| Formula | Space group | System | Theory | Remark | Result | expt. |
|---|---|---|---|---|---|---|
| HfSSe | P3m1, #156 | -4.5% uniaxial strain along [0001], other dimensions held | rev-vdW-DF2 | - | E_strain 8.431 meV atom⁻¹; longitudinal stress in uniaxial tension (+) or compression (−) -2.913 GPa | - |
| Ba6ZrSnO2 | P4/mmm | +3% uniaxial strain along [001] | DFT-r2SCAN | - | theoretical E_g 0.00 eV | - |
| CoAgCu2 | P2 | - | PW91 | doubtful: it includes the strain energy of another functional's geometry | formation energy per atom 0.27 eV atom⁻¹ | - |
| GeSb2Te4 | I-4m2, #119 | - | PET-OMat-S (machine-learned potential) | - | atomic volume 32.4 Å3/atom | - |
| Nb8C3N5 | Pmmm | +0.5% biaxial strain in the (001) plane | PET-MAD-S 1.6 (machine-learned potential) | - | atomic volume 11.1 Å3/atom | - |
| La2NiSiTe6 | P4/mmm | at 5 GPa | DFT-r2SCAN | - | atomic volume 26.7 Å3/atom | - |
| GaAs | - | - | DFT-HSE06 | - | theoretical E_g 0.91 eV | band gap = 1.42 eV (300 K) |
| nickeline (NiAs) | P63/mmc | -2.4% biaxial strain in the (0001) plane | DFT (LDA) | - | DOS within ~0.2 eV of E_F 0.490 states/eV per atom; E_strain 12.50 meV atom⁻¹; direction-averaged in-plane stress σ_ip (positive for tension) -6.391 GPa | - |
| Ga4TeSeS2 | P3m1 | - | PBE0 | - | theoretical E_g 1.76 eV | - |
| V4GaS8 | F-43m, #216 | +1.2% uniaxial strain along [001] | DFT-PBE | - | theoretical density 3.804 g/cm^3; mean nearest-neighbour (NN) spacing 2.305 angstrom; min. S–1NN distance 2.304 angstrom; longest S bond length in the first coordination shell 2.559 angstrom; mean transverse normal strain -0.327 % | - |
| ZrNiSn | F-43m, #216 | on the lattice of ZrPtSn | DFT-HSE06 | - | theoretical E_g 0.48 eV | unstrained ZrNiSn (F-43m): band gap = 0.46 eV (activation of high-temperature resistivity) |
| CoCu | Pmm2, #25 | -1.5% biaxial strain in the (001) plane | PET-OMat-S (machine-learned potential) | - | atomic volume 11.2 Å3/atom | - |
| Pt2CuAl | I-4m2, #119 | on the lattice of Ag2CuAl | DFT-PBEsol | - | mean nearest-neighbour (NN) spacing 2.725 angstrom; average distance from the Pt site to its 12 nearest neighbors 2.757 angstrom | - |
| CuSnSb2 | R3m, #160 | - | DFT-PBEsol | - | DOS within ~0.2 eV of E_F 0.380 states/eV per atom; average Fermi velocity 6.200 10⁵ m/s | - |
| GaAl3As4 | Amm2, #38 | -1.5% uniaxial strain along [100] | r2SCAN+D3(BJ)-ATM | - | atomic volume 22.4 Å3/atom | - |
| FeTi2S2Se2 | C2/m, #12 | - | revPBE | - | DOS within ~0.2 eV of E_F 0.557 states/eV per atom | - |
| WMoTe4 | P-3m1, #164 | -1.6% biaxial strain in the (0001) plane | rev-vdW-DF2 | - | lattice parameter a 3.478 angstrom; c-axis length 28.41 angstrom; theoretical density 8.817 g/cm^3; mean nearest-neighbour (NN) spacing 2.725 angstrom; min. W–1NN distance 2.728 angstrom; longest W bond length in the first coordination shell 2.728 angstrom | - |
| Cd2BiAsS6 | P312, #149 | - | DFT-PBE | - | theoretical density 4.526 g/cm^3; mean nearest-neighbour (NN) spacing 2.523 angstrom | - |
| SnZnO2 | P4mm, #99 | - | DFT (LDA) | doubtful | electron band mass 0.33 m₀ | - |
| PbGeSi4N8 | Pm, #6 | - | PET-OMat-S (machine-learned potential) | - | atomic volume 12.1 Å3/atom | - |
| InGaAsBi | R3m, #160 | on the lattice of InGaAsSb | PET-OMAD-S (machine-learned potential) | - | polycrystalline shear modulus in the Voigt-Reuss-Hill approximation 19.87 GPa; Hill-averaged Young's modulus 53.47 GPa; C11 91.26 GPa; C12 45.60 GPa; C13 37.04 GPa; C33 98.01 GPa | - |
| VPt2Si3 | Pmc21 | +1% biaxial strain in the (001) plane | MACE-MPA-0 (machine-learned potential) | - | E_strain 2.681 meV atom⁻¹; direction-averaged in-plane stress σ_ip (positive for tension) 2.905 GPa | - |
| Pb2SSe | C2/m, #12 | - | DFT (LDA) | - | bulk modulus B 62 GPa | - |
| Ca2GaSn | Amm2, #38 | - | PET-OMAD-S (machine-learned potential) | - | atomic volume 27.4 Å3/atom | - |